DFT results

1. RuIr3O8 (C2/m), +1.5% shear strain between [001] and [100]: r²SCAN nearest-neighbor distance averaged over all atoms 1.961 Å, minimum first-shell distance around Ir 1.954 Å, maximum first-shell Ir–neighbour separation r_max 2.013 Å
2. hexagonal Cu2La (P6/mmm, No. 191), at 2 GPa: GGA-PBE cell volume per atom 20.4 A^3/atom; vs experiment: Cu2La (P6/mmm) at ambient pressure: volume 20.81 Å³/atom (diffraction)
3. rhombohedral PbBaOS (R3m, No. 160), uniaxial strain ε = -2% along [0001]: GGA-PBE energy relative to the unstrained structure 1.815 meV per atom, stress along the uniaxial loading direction (positive for tension) -1.082 GPa
4. orthorhombic Al2PCl (Pmn2_1, No. 31): r²SCAN theoretical bandgap energy 0.88 eV
5. tetragonal ReMnBa2Sb4 (I-4m2, No. 119): SevenNet-0 (machine-learned potential) lowest optical phonon frequency at Γ (imaginary shown as negative) -37.47 1/cm
6. rhombohedral IrNiBa3O6 (R-3c, No. 167): PBE+U formation energy per atom -2.24 eV/atom
7. tetragonal LiAgSe (P4/mmm, No. 123): r²SCAN (remark: doubtful: it includes the strain energy of another functional's geometry) formation energy per atom -0.53 eV/atom
8. orthorhombic TaBiSr2O6 (Pmm2, No. 25): TPSS (remark: doubtful) harmonic average of the effective mass of holes over crystal directions 1.131 m₀
9. monoclinic germanium dioxide (C2/c, No. 15): LDA theoretical lowest direct bandgap 4.001 eV; vs experiment: GeO2 (rutile, P42/mnm): band gap 4.68 eV (10 K, optical absorption)
10. cubic barium zirconate (Pm-3m, No. 221), uniaxial strain ε = +1% along [111]: PET-OMat-S (machine-learned potential) energy relative to the unstrained structure 1.033 meV per atom, stress along the uniaxial loading direction (positive for tension) 2.144 GPa
11. Na2HfMoO6 (R3), +1.5% uniaxial strain along [1-100], other dimensions held: GGA-PBEsol (remark: doubtful) me* 0.58 m₀
12. PdPt2Co3O6 (C2/m), at 4 GPa: WC theoretical bandgap energy 0.00 eV
13. monoclinic Ga4In4SSe7 (Pm, No. 6), uniaxial strain ε = +2.4% along [010]: r2SCAN+D3(BJ) me* 0.14 m₀
14. hexagonal perovskite cesium magnesium chloride, (0001) in-plane biaxial strain of +0.5%: GGA-PBE cell volume per atom 30.3 A^3/atom
15. cubic TiSc3N4 (Pm-3m, No. 221): GGA-PBEsol volumetric mass density 4.682 g cm⁻³, nearest-neighbor distance averaged over all atoms 2.196 Å, unit cell dimension a 4.391 Å, average distance from the Ti site to its 6 nearest neighbors 2.196 Å
16. tetragonal ordered Ga0.25Al0.75As (P-4m2, No. 115): PET-OMAD-S (machine-learned potential) lowest optical phonon frequency at Γ (imaginary shown as negative) 69.03 1/cm
17. CrC (P-6m2), on the lattice of MoC: GGA-PBEsol average DOS within approximately ±0.2 eV of the Fermi level 0.427 states/eV per atom, Fermi velocity averaged over the Fermi surface 2.865 10⁵ m/s, largest on-site spin moment 0.000 μB
18. trigonal Cd2BaSb2 (P-3m1, No. 164): vdW-DF bulk modulus K 33 GPa
19. hexagonal AgCs5Se3 (P-62m, No. 189): GGA-PBE me* 0.31 m₀
20. rhombohedral HfCdBr6 (R3, No. 146): PBE0@PBE theoretical lowest direct bandgap 4.931 eV
21. rhombohedral MnCdSe2 (R-3m, No. 166), uniaxial strain ε = +0.75% along [0001]: GGA-PBE net spin moment 0.00 μB per atom
22. tetragonal Al3P2As (I-4m2, No. 119), in the unit cell of Ga3P2As: GFN1-xTB (tight binding) VRH shear modulus G 31.24 GPa, Young's modulus (Voigt–Reuss–Hill average) 77.42 GPa, single-crystal elastic constant C11 96.78 GPa, single-crystal elastic constant C12 17.31 GPa, single-crystal elastic constant C13 34.48 GPa, single-crystal elastic constant C33 79.06 GPa
23. α-quartz silica (P3_221, No. 154): GGA-PBEsol (remark: doubtful: the cell is unstable against strain in DFT) single-crystal elastic constant C44 52.50 GPa; vs experiment: C44 58.2 GPa (experiment quoted from Kushibiki et al.)
24. trigonal HfHgCO (P3m1, No. 156): GGA-PBEsol (remark: doubtful: the gap is so narrow that the bands may be crossed or inverted) theoretical lowest direct bandgap 1.856 eV